Relaxed structures from a DFT study of Bi on Si's site in HfSiO4 (I41/amd)

They can include metastable forms and reference structures, such as a clean host or a free molecule. Learned potentials proposed many of the starting structures, and made any amorphous part.

A periodic cell (BiHf16O64Si15, charge -4, net moment 1 μB), relaxed in DD-RSH-CAM with forces of up to 0.17 eV/Å left:
96
Lattice="6.5812 -6.5812 5.9708 6.5812 6.5812 5.9708 -6.5812 -6.5812 5.9708" pbc="T T T"
O 0.382 0.286 0.828
O -1.186 -1.642 2.657
O 1.227 -1.621 2.706
Si 0.005 -1.615 3.744
Hf 3.243 1.538 3.841
O 3.265 -2.872 4.135
O 3.378 -0.543 4.185
O 0.088 -2.829 4.824
O -0.153 -0.429 4.826
Hf 0.082 -4.952 5.242
Si 3.178 -1.782 5.372
O 2.107 -5.159 5.596
O -4.38 -4.866 5.622
O -2.01 -4.948 5.715
O 4.5 -4.906 5.682
O 4.56 1.605 5.717
O 2.177 1.723 5.837
O 1.989 -1.024 6.211
O 4.52 -1.555 6.322
O 2.709 -3.096 6.533
Hf 6.595 -1.704 6.674
Hf 0.076 -1.633 6.701
Hf 6.656 4.996 6.652
Si -3.25 -4.951 6.763
Si 3.263 -4.697 6.76
Si 3.4 1.643 6.842
O 6.696 -3.617 6.922
O 0.034 -3.756 7.133
O 0.033 -6.147 7.169
O 6.606 0.429 7.182
O 6.61 2.837 7.16
O -3.263 -6.173 7.812
O 3.111 -6.067 7.768
O -3.28 -3.76 7.843
O 3.428 0.452 7.925
O 3.412 2.884 7.867
Hf 3.326 -8.119 8.198
Si 0.012 -4.936 8.238
O 3.868 -3.91 8.181
Hf 3.352 -1.773 8.164
Si 6.626 1.643 8.232
Hf -3.272 -8.235 8.303
O -1.162 -8.175 8.616
O 1.251 -8.178 8.617
Bi 5.873 -5.021 8.607
O -1.164 -1.767 8.585
O 1.264 -1.761 8.585
O 5.408 -1.67 8.687
O 7.839 -1.672 8.684
O -1.182 -4.955 9.311
O 1.217 -4.883 9.316
O 7.84 1.637 9.287
O 5.452 1.669 9.347
O 7.889 -5.125 9.612
Si 0.042 -1.727 9.645
Si 0.039 -8.176 9.681
Si 6.626 -1.678 9.737
Hf 3.356 1.644 9.764
Hf 9.92 1.609 9.787
Hf 3.259 -4.955 9.893
O 3.344 -9.426 10.147
O 9.946 -0.504 10.111
O 3.28 -7.038 10.162
O 9.933 -2.898 10.172
O 3.264 -2.844 10.199
O 3.311 -0.422 10.213
O -0.001 -0.48 10.602
O 0.036 -9.392 10.686
O 0.07 -6.982 10.763
O 0.042 -2.888 10.768
O 6.604 -0.44 10.787
O 6.674 -2.811 10.895
Si 3.323 -8.246 11.227
Hf 0.009 -4.94 11.246
Si 9.917 -1.673 11.213
Si 3.331 -1.641 11.249
Hf 0.078 -11.525 11.301
Hf 6.699 -4.918 11.344
O 2.083 -4.965 11.74
O 4.509 -4.95 11.71
O 4.526 -8.252 12.293
O 2.128 -8.212 12.301
O 2.153 -1.742 12.331
O 4.555 -1.654 12.294
O 8.713 -1.666 12.284
O 11.113 -1.609 12.286
Hf 6.617 -1.63 12.712
Si 3.32 -4.959 12.784
O 6.553 -6.147 13.213
O 6.609 -3.708 13.219
O 3.332 -6.18 13.826
O 3.337 -3.752 13.833
Hf 3.321 -8.285 14.208
Si 6.608 -4.933 14.272
O 5.4 -4.927 15.32
O 7.851 -4.933 15.287

A periodic cell (BiHf16O64Si15, charge -5), relaxed in DD-RSH-CAM with forces of up to 0.17 eV/Å left:
96
Lattice="6.5812 -6.5812 5.9708 6.5812 6.5812 5.9708 -6.5812 -6.5812 5.9708" pbc="T T T"
O -1.202 -1.9 2.697
O 1.26 -1.756 2.72
Hf 3.197 1.599 3.708
Si 0.008 -1.72 3.76
O 3.279 -2.878 4.146
O 3.286 -0.479 4.174
O -0.013 -2.949 4.829
O 0.011 -0.563 4.89
Hf -0.121 -5.063 5.234
Si 3.262 -1.683 5.226
O 4.405 -4.903 5.555
O -2.232 -5.109 5.681
O 2.013 -4.981 5.663
O 2.119 1.586 5.71
O 4.538 1.641 5.676
O 2.068 -1.68 6.309
O 4.464 -1.647 6.277
O -5.15 -5.996 6.627
Si -3.674 -5.111 6.696
Si 3.264 -4.917 6.69
Hf -0.036 -1.658 6.726
Hf 6.551 -1.702 6.723
Si 3.332 1.637 6.732
Hf 6.722 5.03 6.769
O 6.667 -3.605 6.966
O 0.015 -6.156 7.141
O -0.046 -3.76 7.14
O 6.615 0.486 7.112
O 6.624 2.883 7.145
O 3.277 -6.128 7.781
O -3.461 -3.845 7.799
O 3.242 -3.693 7.753
O 3.313 0.441 7.806
O 3.3 2.86 7.783
O -3.13 -6.208 7.876
Hf -3.244 -8.249 8.22
Hf 3.335 -8.216 8.217
Bi 5.888 -5.701 8.194
Si 0.019 -4.944 8.229
Hf 3.283 -1.608 8.205
Si 6.591 1.659 8.205
O -1.191 -8.198 8.597
O 1.235 -8.198 8.624
O 7.694 -1.796 8.649
O 1.142 -1.602 8.616
O 5.319 -1.501 8.558
O -1.269 -1.68 8.653
O -1.166 -4.93 9.312
O 1.264 -4.93 9.261
O 5.372 1.645 9.283
O 7.77 1.595 9.302
O 7.793 -4.995 9.414
Si 0.006 -8.183 9.671
Hf 3.446 -4.804 9.686
Si 6.42 -2.041 9.736
Si -0.048 -1.633 9.717
Hf 9.878 1.601 9.699
Hf 3.28 1.718 9.729
O 5.505 -3.501 9.871
O 3.389 -9.322 10.036
O 3.32 -6.962 10.122
O 3.105 -2.785 10.076
O 9.842 -0.484 10.111
O 9.914 -2.879 10.16
O 3.209 -0.411 10.169
O -0.057 -9.405 10.664
O 0.009 -6.98 10.735
O 0.031 -2.862 10.749
O 6.419 -0.607 10.757
O -0.047 -0.447 10.812
O 7.247 -2.77 11.03
Hf 6.645 -4.795 11.108
Si 3.292 -8.187 11.181
Hf 0.031 -4.913 11.192
Si 3.298 -1.65 11.198
Si 9.927 -1.655 11.218
Hf 0.147 -11.43 11.346
O 2.188 -10.896 11.361
O 4.507 -5.01 11.61
O 2.11 -4.914 11.614
O 2.075 -8.171 12.238
O 4.536 -1.745 12.226
O 4.46 -8.286 12.29
O 2.165 -1.824 12.325
O 11.158 -1.644 12.272
O 8.8 -1.516 12.366
Si 3.304 -4.999 12.686
Hf 6.672 -1.661 12.66
O 6.548 -6.176 13.118
O 6.554 -3.734 13.155
O 3.25 -6.215 13.748
O 3.333 -3.805 13.777
Hf 3.174 -8.344 14.185
Si 6.555 -4.977 14.186
O 5.337 -4.992 15.224
O 7.797 -4.983 15.207

A periodic cell (BiHf16O64Si15, net moment 1 μB), relaxed in DD-RSH-CAM:
96
Lattice="6.5812 -6.5812 5.9708 6.5812 6.5812 5.9708 -6.5812 -6.5812 5.9708" pbc="T T T"
O 0.397 0.244 0.758
O -1.193 -1.568 2.632
O 1.201 -1.644 2.682
Si -0.01 -1.634 3.74
Hf 3.234 1.64 3.778
O 3.296 -2.86 4.192
O 3.285 -0.445 4.164
O -0.031 -2.837 4.813
O -0.063 -0.407 4.795
Hf -0.013 -4.936 5.245
Si 3.28 -1.643 5.245
O -4.452 -4.859 5.579
O 2.086 -4.953 5.678
O 4.516 -4.986 5.696
O -2.078 -4.937 5.682
O 2.074 1.646 5.746
O 4.477 1.632 5.671
O 2.062 -1.628 6.299
O 4.478 -1.638 6.327
Hf 6.586 4.82 6.623
Si -3.315 -4.931 6.726
Hf -0.028 -1.655 6.708
Hf 6.563 -1.688 6.713
Si 3.288 -4.933 6.751
Si 3.295 1.64 6.772
O 6.598 -3.731 6.96
O -0.016 -6.133 7.142
O -0.018 -3.738 7.136
O 6.551 0.403 7.174
O 6.557 2.802 7.158
O -3.363 -6.148 7.787
O -3.342 -3.744 7.818
O 3.28 -3.722 7.809
O 3.309 0.437 7.842
O 3.321 2.857 7.829
O 3.355 -6.116 7.859
Hf -3.312 -8.231 8.229
Hf 3.282 -8.221 8.231
Bi 6.26 -5.243 8.232
Si -0.052 -4.934 8.219
Hf 3.272 -1.653 8.232
Si 6.57 1.607 8.242
O -1.222 -8.195 8.62
O 1.199 -8.184 8.632
O -1.241 -1.738 8.586
O 1.18 -1.707 8.585
O 7.76 -1.683 8.643
O 5.356 -1.705 8.674
O -1.256 -4.953 9.287
O 1.143 -4.947 9.303
O 5.37 1.642 9.319
O 7.766 1.641 9.325
O 7.773 -4.907 9.501
Si -0.032 -1.715 9.643
Si -0.018 -8.209 9.689
O 5.166 -4.525 9.734
Si 6.573 -1.656 9.735
Hf 3.307 1.652 9.73
Hf 3.161 -4.918 9.839
Hf 9.848 1.631 9.753
O 3.31 -9.405 10.115
O 3.183 -2.836 10.141
O 9.862 -0.456 10.144
O 3.266 -7.004 10.155
O 9.854 -2.862 10.157
O 3.269 -0.436 10.153
O -0.061 -0.482 10.629
O -0.013 -9.43 10.716
O -0.027 -7.027 10.79
O -0.02 -2.905 10.752
O 6.567 -0.42 10.78
O 6.645 -2.794 10.883
Hf 0.043 -11.525 11.094
Si 3.272 -8.221 11.213
Hf -0.063 -4.985 11.216
Si 9.865 -1.651 11.219
Si 3.274 -1.648 11.216
Hf 6.56 -4.88 11.336
O 2.018 -4.943 11.68
O 4.441 -4.985 11.803
O 2.061 -8.231 12.275
O 4.467 -8.223 12.288
O 2.087 -1.739 12.291
O 4.487 -1.654 12.279
O 11.081 -1.656 12.277
O 8.681 -1.613 12.317
Hf 6.575 -1.615 12.703
Si 3.207 -4.955 12.789
O 6.565 -6.156 13.144
O 6.567 -3.717 13.164
O 3.184 -6.164 13.846
O 3.216 -3.743 13.847
Hf 3.253 -8.251 14.202
Si 6.557 -4.947 14.202
O 7.787 -4.936 15.238
O 5.348 -4.94 15.259

A periodic cell (BiHf16O64Si15, charge -2, atomic moments summing to 0.8 μB), relaxed in r2SCAN with forces of up to 0.13 eV/Å left:
96
Lattice="6.5812 -6.5812 5.9708 6.5812 6.5812 5.9708 -6.5812 -6.5812 5.9708" pbc="T T T"
O 0.592 0.214 0.658
O -1.203 -1.698 2.593
O 1.245 -1.688 2.642
Si 0.011 -1.625 3.691
Hf 3.154 1.635 3.728
O 3.315 -2.873 4.141
O 3.291 -0.444 4.119
O 0.003 -2.856 4.772
O -0.038 -0.444 4.823
Hf 0.024 -4.927 5.206
Si 3.299 -1.651 5.205
O -4.402 -4.799 5.51
O 4.507 -4.992 5.588
O -2.029 -4.939 5.647
O 2.095 -4.941 5.638
O 4.504 1.62 5.634
O 2.073 1.627 5.705
O 4.506 -1.66 6.293
O 2.076 -1.637 6.268
Hf 6.645 4.864 6.562
Si -3.291 -4.937 6.687
Si 3.326 -4.941 6.722
Hf 6.585 -1.796 6.686
Hf -0.008 -1.651 6.664
Si 3.308 1.624 6.726
O 6.662 -3.761 6.945
O 0.017 -6.153 7.111
O 0.014 -3.735 7.097
O 6.573 0.373 7.13
O 6.592 2.806 7.095
O -3.33 -6.184 7.728
O 3.235 -6.159 7.814
O -3.325 -3.741 7.782
O 3.261 -3.706 7.773
O 3.326 0.412 7.805
O 3.323 2.857 7.785
Hf -3.295 -8.248 8.188
Hf 3.295 -8.235 8.19
Bi 6.004 -5.513 8.194
Si -0.03 -4.938 8.196
Hf 3.283 -1.665 8.194
Si 6.593 1.601 8.186
O -1.253 -1.777 8.531
O 1.198 -1.69 8.543
O -1.219 -8.206 8.577
O 1.225 -8.212 8.599
O 7.789 -1.694 8.597
O 5.346 -1.699 8.656
O -1.258 -4.958 9.252
O 1.174 -4.938 9.289
O 5.378 1.648 9.272
O 7.796 1.647 9.285
O 7.773 -4.861 9.44
Si -0.036 -1.728 9.593
Si -0.008 -8.224 9.657
Si 6.595 -1.659 9.695
Hf 9.88 1.622 9.72
Hf 3.326 1.658 9.685
Hf 3.232 -4.883 9.823
O 5.163 -4.332 9.764
O 3.324 -9.414 10.064
O 3.323 -6.995 10.101
O 9.886 -2.878 10.124
O 3.123 -2.814 10.082
O 9.863 -0.457 10.102
O 3.279 -0.405 10.134
O -0.128 -0.476 10.559
O -0.004 -9.459 10.68
O -0.012 -7.027 10.748
O 0.005 -2.913 10.718
O 6.592 -0.396 10.734
O 6.745 -2.767 10.873
Hf 0.089 -11.559 11.138
Si 3.295 -8.219 11.167
Hf -0.049 -4.998 11.176
Hf 6.556 -4.859 11.213
Si 9.893 -1.655 11.186
Si 3.302 -1.647 11.177
O 2.036 -4.944 11.636
O 4.47 -5.093 11.787
O 2.071 -8.227 12.227
O 4.546 -1.674 12.215
O 11.119 -1.627 12.25
O 4.492 -8.246 12.252
O 2.135 -1.814 12.273
O 8.699 -1.63 12.29
Hf 6.61 -1.624 12.667
Si 3.223 -4.989 12.76
O 6.589 -6.184 13.113
O 6.58 -3.711 13.113
O 3.172 -6.203 13.823
O 3.263 -3.752 13.805
Hf 3.261 -8.271 14.163
Si 6.575 -4.955 14.161
O 5.347 -4.942 15.211
O 7.82 -4.945 15.208

A periodic cell (BiHf16O64Si15, charge -4, atomic moments summing to 0.8 μB), relaxed in r2SCAN:
96
Lattice="6.5812 -6.5812 5.9708 6.5812 6.5812 5.9708 -6.5812 -6.5812 5.9708" pbc="T T T"
O 1.044 -1.069 2.277
O -1.144 -1.831 2.676
Si 0.238 -1.684 3.69
Hf 3.231 1.659 3.762
O 1.853 -2.274 3.915
O 3.372 -0.406 4.123
O 3.956 -2.954 4.235
O 0.032 -0.427 4.765
O -0.238 -2.84 4.857
Si 3.163 -1.764 5.078
Hf -0.018 -4.858 5.208
O -4.475 -4.846 5.528
O 4.52 -5.099 5.623
O -2.079 -4.918 5.628
O 2.095 -4.841 5.618
O 4.539 1.717 5.647
O 2.1 1.679 5.712
O 2.056 -1.667 6.317
O 4.405 -1.548 6.271
Hf 6.568 4.901 6.535
Hf 6.479 -1.691 6.615
Hf -0.037 -1.594 6.64
Si -3.326 -4.892 6.683
Si 3.318 -4.928 6.704
Si 3.329 1.684 6.728
O 6.379 -3.621 6.832
O 0.027 -6.074 7.066
O -0.009 -3.662 7.131
O 6.559 0.449 7.103
O 6.636 2.869 7.102
O -3.314 -6.12 7.739
O -3.314 -3.667 7.74
O 3.308 -3.694 7.745
O 3.296 -6.129 7.799
Bi 6.467 -5.667 7.82
O 3.333 0.474 7.801
O 3.323 2.907 7.798
Hf 3.278 -1.621 8.12
Hf 3.395 -8.195 8.219
Si -0.004 -4.889 8.188
Si 6.578 1.651 8.183
Hf -3.404 -8.169 8.255
O -1.202 -8.082 8.493
O 1.255 -8.101 8.555
O -1.255 -1.592 8.57
O 1.195 -1.587 8.56
O 5.33 -1.614 8.61
O 7.768 -1.638 8.572
O -1.231 -4.909 9.239
O 1.205 -4.907 9.262
O 5.354 1.677 9.254
O 7.77 1.666 9.292
O 7.892 -4.807 9.463
Si 0 -8.116 9.584
O 5.226 -4.535 9.587
Si -0.022 -1.604 9.617
Si 6.567 -1.609 9.658
Hf 3.297 1.683 9.676
Hf 9.883 1.727 9.714
Hf 3.348 -4.86 9.756
O 3.269 -9.399 10.104
O 3.337 -6.973 10.1
O 3.186 -2.793 10.054
O 9.887 -2.817 10.083
O 3.28 -0.368 10.095
O 9.842 -0.394 10.093
O 0.093 -9.349 10.598
O -0.043 -6.943 10.71
O -0.031 -2.861 10.656
O -0.007 -0.409 10.707
O 6.572 -0.356 10.712
O 6.659 -2.748 10.806
Hf 0.013 -11.396 11.054
Hf -0.006 -4.924 11.145
Hf 6.571 -4.859 11.08
Si 3.297 -1.606 11.143
Si 3.264 -8.18 11.178
Si 9.853 -1.611 11.162
O 2.042 -4.893 11.612
O 4.479 -4.933 11.769
O 2.029 -8.163 12.224
O 2.088 -1.676 12.202
O 11.07 -1.657 12.235
O 4.53 -1.629 12.181
O 8.663 -1.589 12.249
O 4.445 -8.15 12.285
Hf 6.584 -1.582 12.631
Si 3.219 -4.894 12.736
O 6.592 -6.128 13.033
O 6.583 -3.651 13.079
O 3.171 -6.11 13.8
O 3.186 -3.661 13.805
Si 6.581 -4.912 14.091
Hf 3.236 -8.192 14.153
O 7.819 -4.913 15.148
O 5.353 -4.984 15.151
